Calculated properties

crystal & symmetry & system & functional & remark & result & expt. \\
\hline
orthorhombic Zn3Pt3ZrHf2 & Amm2 & - & PBEsol & - & formation enthalpy -0.81 eV per atom & - \\
tetragonal ZnRb2GeSe4 & I-42m & (100) biaxial strain, ε∥ = -3%, ε⊥ = 0 & r2SCAN+rVV10 & - & strain-induced change in total energy 13.06 meV atom⁻¹; avg. in-plane stress (+ = tension) -2.713 GPa & - \\
orthorhombic SnS2 & Pnnm & - & r2SCAN & - & ρ 3.850 g/cm^3; mean NN distance 2.357 Å; a-axis length 5.315 Å; unit-cell parameter b 7.012 Å; cell length c 4.231 Å; mean bond length between the Sn site and its 6 nearest neighbours 2.917 Å & SnS2 (α): density = 4.5 g/cm³ \\
trigonal ZnHg2Be3S6 & P3m1 & - & LC-ωPBE & - & calculated energy band gap 6.36 eV & - \\
BaPtSe6 & P-1 & - & PBEsol & - & volume 32.0 Å³/atom & - \\
tetragonal GaNb2Ta & P4/mmm & - & MS-PBEl & - & formation enthalpy -0.23 eV per atom & - \\
tetragonal Y2SiS & P4/mmm & in the Y2SiSe lattice & HSEsol & without LO-TO splitting & maximum zone-center phonon frequency (no LO-TO splitting) 296 cm-1 & - \\
Sr2MgAl2In & Cm & - & PBEsol & - & bulk modulus K 40 GPa & - \\
rhombohedral ordered Si0.5Sn0.5 & R-3m & uniaxial strain ε = +0.5% along [0001] & r2SCAN & - & a-axis length 4.202 Å; cell length c 21.30 Å; ρ 4.489 g/cm^3; mean NN distance 2.557 Å; shortest Si nearest-neighbour distance 2.515 Å; distance from Si to its farthest first-shell neighbor 2.599 Å & - \\
trigonal Al3CuLu2 & P3m1 & - & PBEsol & - & basal-plane ρλ 18.09 10⁻¹⁶ Ω m²; ρ × λ parallel to the c axis 27.20 10⁻¹⁶ Ω m²; Hill-averaged Poisson ratio 0.232; polycrystalline longitudinal elastic wave velocity vl 4.555 km s⁻¹; S-wave velocity of the polycrystalline material 2.690 km s⁻¹; Debye temperature from elastic wave velocities 333.6 K & - \\
rhombohedral In5NP2As2 & R3m & (0001) in-plane biaxial strain of -2.4% & HSE06 & - & calculated energy band gap 0.00 eV & - \\
orthorhombic Sn2HgPbSe4 & Pmmm & - & PBEsol & - & DOS within ~0.2 eV of EF 0.164 states/eV per atom; Voigt–Reuss–Hill shear modulus 21.76 GPa; isotropic Young's modulus in the Voigt–Reuss–Hill (VRH) scheme 58.01 GPa; Hill-averaged Poisson ratio 0.333; polycrystalline longitudinal elastic wave velocity vl 3.360 km s⁻¹; S-wave velocity of the polycrystalline material 1.680 km s⁻¹ & - \\
rhombohedral InAsO2 & R-3m & - & PBEsol & - & stiffness matrix element C13 84.96 GPa; stiffness matrix element C33 339.1 GPa; stiffness matrix element C44 37.57 GPa; Hill-averaged Poisson ratio 0.330; polycrystalline longitudinal elastic wave velocity vl 5.575 km s⁻¹; S-wave velocity of the polycrystalline material 2.808 km s⁻¹ & - \\
cubic AlB3N4 & P-43m & uniaxial strain ε = +1.5% along [111] & LDA & - & calculated minimum direct band gap 3.420 eV & - \\
hexagonal SnNaAs & P63mc & - & rev-vdW-DF2 & - & calculated minimum direct band gap 0.391 eV & smallest direct gap = 0.76 eV (powder, diffuse reflectance) \\
Sc2AlN3 & C2/m & +2.25% shear strain between [010] and [100] & HSE06 & - & calculated minimum direct band gap 2.423 eV; strain-induced change in total energy 2.336 meV atom⁻¹; shear stress τ 3.216 GPa & - \\
La2CaAl & P4/mmm & - & PBEsol & doubtful: it relaxed to a cell whose proportions differ from the given one's by over 8% & stiffness matrix element C44 19.72 GPa; free-carrier plasma energy in the ab plane 3.164 eV; orientationally averaged ρλ figure of merit 14.62 10⁻¹⁶ Ω m²; basal-plane ρλ 16.17 10⁻¹⁶ Ω m²; ρ × λ parallel to the c axis 12.26 10⁻¹⁶ Ω m² & - \\
Li3PSe4 & P-43m & - & LAK & - & effective mass of electrons 0.66 m_0 & - \\
orthorhombic Sb2Se3 & - & - & rev-vdW-DF2 & - & volume 28.5 Å³/atom & volume = 27.09 Å³/atom (diffraction) \\
rhombohedral GaTi2N & R-3m & at a pressure of 20 GPa & PBEsol & - & volume 11.5 Å³/atom & - \\
tetragonal TlRb2PO4 & I-42m & - & PBEsol & doubtful & directional harmonic mean hole mass ⟨1/mh*⟩⁻¹ 2.870 m_0 & - \\
CaSc2Se4 & I422 & - & LDA & - & volume 24.9 Å³/atom & - \\
Sc2InGaO6 & P-3m1 & at 1.5 GPa & DD-r2SCANH & - & calculated energy band gap 4.80 eV & - \\
rhombohedral PtTe & R-3m & (0001) in-plane biaxial strain of +0.8% & r2SCAN+D3(BJ) & - & volume 22.9 Å³/atom & unstrained PtTe (R-3m): volume = 22.65 Å³/atom (diffraction) \\
RuCoNiAl3 & P4mm & +1% biaxial strain in the (001) plane & r2SCAN & - & a-axis length 2.958 Å; cell length c 8.450 Å; ρ 6.731 g/cm^3; mean NN distance 2.508 Å; shortest Al nearest-neighbour distance 2.476 Å; distance from Al to its farthest first-shell neighbor 2.958 Å & - \\
Ca3In2O6 & I4/mmm & at 6 GPa & PET-OMAD-S (machine-learned potential) & - & volume 13.7 Å³/atom & - \\
monoclinic Nb2Mg2S7 & C2/m & - & PBEsol & - & volume 24.1 Å³/atom & - \\
monoclinic In2Te & C2/m & (001) in-plane biaxial strain of -1.5% & r2SCAN & - & calculated energy band gap 0.00 eV & - \\
orthorhombic Y2SSe2 & Immm & (100) in-plane biaxial strain of +1.5% & MS2 & - & calculated minimum direct band gap 1.881 eV & - \\
Au3Ge & Pm-3m & - & LDA & - & calculated energy band gap 0.00 eV & - \\
tetragonal In2Sc4C & I4/mmm & - & r2SCAN & - & ρ 4.655 g/cm^3; mean NN distance 2.488 Å; a-axis length 4.536 Å; cell length c 14.62 Å; mean bond length between the C site and its 6 nearest neighbours 2.274 Å & - \\
rhombohedral FeCsF6 & R-3m & - & B1WC & - & total magnetic moment per atom 0.38 μ_B/atom & - \\